Calculated properties

compound & space group & case & method & remark & result & observed \\
\hline
hexagonal close-packed strontium & - & (10-10) facet, 3.6 Å slab & r²SCAN+D4 & doubtful: it includes the strain energy of another functional's geometry & surface energy γ 0.4 J m⁻² & - \\
MoSSe & P3m1 & - & PBE+D3(BJ) & - & lattice constant a 3.211 angstrom; lattice parameter c 24.78 angstrom & MoSSe (P3m1): a = 3.25 Å (film, 1 layer, 13 K, STM height profile) \\